Simulation summary

DFT-r2SCAN gives Sr$_2$TcO$_4$ (space group I4/mmm) a volume per atom of 14 Å3/atom.
DFT-r2SCAN predicts that Zr$_4$Cr$_4$Si$_7$ (space group I4/mmm) (spin polarization neglected) has a volume per atom of 15 Å3/atom.
DFT-r2SCAN predicts that Zr$_3$Co$_2$ (space group C2/m) has a volume per atom of 18 Å3/atom.
DFT-r2SCAN gives 6H-Ba$_3$Cr$_2$WO$_9$ (space group P6$_3$/mmc) a volume per atom of 13 Å3/atom.
DFT-r2SCAN gives HfCoSi$_3$ (space group Cmmm) a volume per atom of 15 Å3/atom.
r2SCAN+U gives SrCaFe4O7 (space group Cc) a volume per atom of 14 Å3/atom.
r2SCAN+U predicts that HfVO$_4$ (space group P2/c) has a volume per atom of 10 Å3/atom.
r2SCAN+U+rVV10 gives SrV$_2$O$_5$ (space group Pmmn) a volume per atom of 13 Å3/atom.
r2SCAN+U predicts that Pb₄BiFeTi₄O₁₅ (space group Cmm2) has a volume per atom of 13 Å3/atom.
DFT-HSE06 gives Ba2CuSeO6 (space group I4/mmm) a volume per atom of 13 Å3/atom.
DFT-r2SCAN gives Na$_2$HgSe$_2$ (space group I4/mmm) a volume per atom of 29 Å3/atom.
DFT-r2SCAN predicts that Ca$_8$Y (space group I4/mmm) has a volume per atom of 42 Å3/atom.
DFT-r2SCAN gives Sc6Bi5Te (space group C2/m) a volume per atom of 27 Å3/atom.
r2SCAN+rVV10 predicts that Th$_4$AlAs$_3$ (space group P2/c) has a volume per atom of 28 Å3/atom.
r2SCAN+rVV10 predicts that In$_3$AsP$_2$ (space group Cc) has a volume per atom of 26 Å3/atom.
DFT-HSE06 gives In$_8$As$_7$P (space group F$\bar{4}$3m) a volume per atom of 28 Å3/atom.
r2SCAN+U gives MnVO$_4$ (space group Imma) a volume per atom of 11 Å3/atom.
DFT-r2SCAN gives RuB (space group F$\bar{4}$3m) a volume per atom of 13 Å3/atom.
In the lab, RuS2 (Pa-3) shows a volume of 14.72 Å³/atom (diffraction). DFT-r2SCAN gives pyrite-type RuS$_2$ a volume per atom of 15 Å3/atom.
r2SCAN+rVV10 gives KRuP (space group P4/nmm) a volume per atom of 27 Å3/atom.
DFT-PBEsol gives Fe13Ge2 (space group P-1) a volume per atom of 11 Å3/atom.
DFT-r2SCAN gives PdAg$_2$ (space group P$\bar{3}$m1) a volume per atom of 16 Å3/atom.
MS2 predicts that HfCuGa (space group P6$_3$/mmc) has a volume per atom of 16 Å3/atom.
DFT-r2SCAN predicts that Nb$_6$PtIn (space group Pm$\bar{3}$) has a volume per atom of 18 Å3/atom.
DFT-r2SCAN gives MgTiF$_6$ (space group R$\bar{3}$) a volume per atom of 13 Å3/atom.
DFT-r2SCAN gives Cd$_2$MnTe$_3$ (space group P3m1) a volume per atom of 34 Å3/atom.
In the lab, HfTe5 (Cmcm) shows a volume of 32.95 Å³/atom (diffraction). rev-vdW-DF2 gives HfTe$_5$ (space group Cmcm) a volume per atom of 33 Å3/atom.
DFT-r2SCAN predicts that Mn$_2$RuGa (space group F$\bar{4}$3m) has a volume per atom of 14 Å3/atom.
DFT-r2SCAN predicts that SiTeS (space group C2/m) has a volume per atom of 33 Å3/atom.
r2SCAN+rVV10 predicts that AgGeF$_6$ (space group P$\bar{1}$) has a volume per atom of 12 Å3/atom.
r2SCAN+rVV10 gives Ag$_3$NbS$_4$ (space group P$\bar{4}$3m) a volume per atom of 27 Å3/atom.
OFR2 predicts that Ni$_7$Pd$_3$ (space group C2/m) has a volume per atom of 12 Å3/atom.